First-principles data

Hf2Co21B6 [#225] by r2SCAN → maximum local magnetic moment 2.13 μB, net magnetization 1.10 T, abs((N_↑ − N_↓)/(N_↑ + N_↓)) at E_F 61 %, energetic preference for ferromagnetism over the lowest-lying alternative ordering 20 meV per magnetic atom
BeZnSi2P4 [#82], Ga substituting for Be (GaBe) by a hydrogen-like model (on r2SCAN's band mass) (remark: a hydrogen-like estimate) → donor level below the CBM (HSE06) 0.05 eV, ionisation energy of the defect's deepest level with respect to the nearer band edge (HSE06) 0.05 eV
ilmenite AgSbO3 [#148] by r2SCAN → magnetic moment 0.00 μ_B/atom
CuIn2S3I [P1], (100) surface by r2SCAN → surface formation energy 0.23 J/m²
(0001) ZnHfB4C16N16 surface [#164] by r2SCAN+rVV10 → surface formation energy 0.23 J/m²
(11-22) Hf5Al3C surface [#193] by r2SCAN → electron work function 3.79 eV
Li2Pb2S3 [R-3m], S vacancy by the study of a defect (r2SCAN+rVV10, against HSE06's band edges) → defect formation energy (DFE) with E_F at the center of the band gap, under defect-favoring growth conditions 1.15 eV
perovskite YGaO3 by HSE06 → magnetic moment 0.00 μ_B/atom
CaAl2Se2S2 [Fddd] by r2SCAN+U ΔSCF, scaled to measurement → estimated lowest 4f→5d absorption energy of Ce³⁺ 2.93 eV
Hg5Ga2Se8 [#119] by r2SCAN+rVV10 → magnetic moment 0.00 μ_B/atom
BaZn2Sb2 [#62] by r2SCAN → calculated lowest direct bandgap 0.09 eV, calculated fundamental gap including spin–orbit effects 0.00 eV
Mg2Pd5Sn [Pbam], (031) surface by r2SCAN → surface formation energy 1.41 J/m²
6H-perovskite Ba3ZnSb2O9 by HSE06 with spin-orbit coupling where it matters, at 300 K → density of states effective mass for electrons m_de with the HSE06 hybrid functional 0.32 m₀
PtTe2 [#164], spin-restricted by r2SCAN+rVV10 → V/N 25.0 Å^3/atom; vs expt.: PtTe2 (P-3m1): volume 24.43 Å³/atom (diffraction)
SrCu2GeS4 [#154] by r2SCAN (remark: no self-trapped carrier was found) → hole self-trapping energy 0.00 eV
(10-13) VFe3Al2 surface [#164] by r2SCAN → surface formation energy 2.29 J/m²
NaLiZnTe2 [P3m1], (11-20) surface by the study of adsorption in HSE06+D4 (starting from r2SCAN+rVV10's structures) → energy of adsorption of CO from the D4-corrected HSE06 hybrid functional -0.41 eV
Li5AlSi2O8 [C2] by r2SCAN+rVV10 → shear elastic modulus 47 GPa, Young's modulus of elasticity 119 GPa
(100) Fe7Rh surface [#229] by r2SCAN → surface formation energy 2.48 J/m²
Mg2PN3 [Cmc21] by derived from HSE06, and from the study of doping limits (r2SCAN+rVV10, against HSE06's band edges) → energy difference between the n-type and p-type doping limits 3.92 eV
Ba4Hf3S10 [#139] by r2SCAN+rVV10 → V/N 25.7 Å^3/atom
ordered Mg0.4Cd0.6Se [#119] by r2SCAN+U, scaled to measurement → Mn²⁺ emission energy (r2SCAN+U) 2.23 eV
(10-2) TlSbP2S6 surface [#4] by r2SCAN+rVV10 → surface formation energy 0.27 J/m²
ScMn6Ge6 [P6/mmm], (10-10) surface, slab: large by RPBE → ΔE_H (RPBE) -0.38 eV, ΔE_N (RPBE) -1.03 eV, hydrogen adsorption energy minus nitrogen adsorption energy calculated with the RPBE functional 0.643 eV